Computed values

Experiment gives NaSn2As2 (R-3m) at ambient pressure a volume of 25.55 Å³/atom (diffraction). We ran DFT (PBEsol) on NaSn2As2 [R-3m] (at 2 GPa) and found that its volume is 24.3 Å³ per atom.
Experiment gives MoN (P63mc) a volume of 10.01 Å³/atom (diffraction). We ran DFT (PBEsol) on B1-molybdenum mononitride [Fm$\bar{3}$m, No. 225] and found that its volume is 9.9 Å³ per atom.
We ran PET-OMat-S (machine-learned potential) on Li$_{2}$FeO$_{3}$ [Cmc2$_{1}$, No. 36] (-2% (100) biaxial strain) (remark: doubtful) and found that its volume is 11.0 Å³ per atom.
We ran DFT-LDA on MgZn$_{5}$STe$_{5}$ [P3m1, No. 156] and found that its volume is 26.3 Å³ per atom.
We ran r2SCAN+SOC on WMo3N4 [P63mc] (at 7.5 GPa) and found that its volume is 9.9 Å³ per atom.
When KCo$_{4}$BiO$_{7}$ [Cmc2$_{1}$, No. 36] is calculated with PBE+U, the volume is 13.8 Å³ per atom.
We ran DFT (PBEsol) on Sn$_{2}$Ge$_{3}$Te$_{5}$ [C2/m, No. 12] (+1% (001) biaxial strain) and found that its volume is 28.2 Å³ per atom.
Experimentally, unstrained TiCu (P4/nmm) has a volume of 14.22 Å³/atom (diffraction). We ran DFT-LDA on TiCu [P4/nmm] (-1.5% biaxial strain in the (001) plane) and found that its volume is 13.2 Å³ per atom.